Computed values

Task: estimate the PBEsol0 result for NaInW2O8 in P2/c (P2/c-type order, 100% pairs of dissimilar atoms).
Answer: computed band gap 5.35 eV

Q: What does WC give for a two-dimensional structure of GeBiSbTe4 (+3% in-plane biaxial strain) (remark: doubtful)?
A: The ionization potential is 4.83 eV.

Q: What does GW (G₀W₀@PBE) give for zinc blende BP in F-43m (-4.5% (111) biaxial strain, out-of-plane dimension fixed)?
A: The computed band gap is 1.38 eV.
In the lab, unstrained BP (F-43m) shows a band gap of 2.0 eV (298 K).

Q: What does PBEsol give for CdHgZnTe3 in P3m1 (-3.6% biaxial strain parallel to (0001))?
A: The volume is 30.7 Å³/atom.

Task: estimate the PBEsol result for ZrMo3C2N2 in P-3m1 (+3% (11-20) biaxial strain, out-of-plane dimension fixed).
Answer: density of states within about 0.2 eV of the Fermi level 0.374 states/eV per atom, energy relative to the unstrained cell 43.31 meV/atom and mean in-plane stress, positive in tension 20.39 GPa

Q: What does LDA give for Cd3S2Se in I-4m2?
A: The volume is 25.1 Å³/atom.

Q: What does Stillinger-Weber (force field) give for ZnSe in R3m (+1% biaxial strain parallel to (0001))?
A: The volume is 23.0 Å³/atom.
As measured, unstrained ZnSe (F-43m) has a volume of 22.55 Å³/atom (diffraction).

Q: What does CHGNet 0.3.0 (machine-learned potential) give for Cu2ZnO4 in I41/amd (+2% biaxial strain parallel to (110))?
A: The volume is 11.6 Å³/atom.

Q: What does PBE0 give for InAlSb2 in P-4m2 (uniaxially strained by +0.8% along [001])?
A: The computed smallest direct gap is 1.918 eV.

Task: estimate the LDA result for AlTaO4 in P-4m2.
Answer: computed band gap 3.00 eV

Q: What does r²SCAN give for TiRuTe in F-43m?
A: The volume is 19.0 Å³/atom.

Q: What does PBE+D3(BJ) give for TaHfTe4 in P2/m?
A: The density is 8.996 g/cm³, the mean distance to the nearest neighbour is 2.813 Å, the lattice constant a is 6.504 Å, the lattice constant b is 3.752 Å, the lattice constant c is 6.580 Å and the β of the conventional cell is 90.08 °.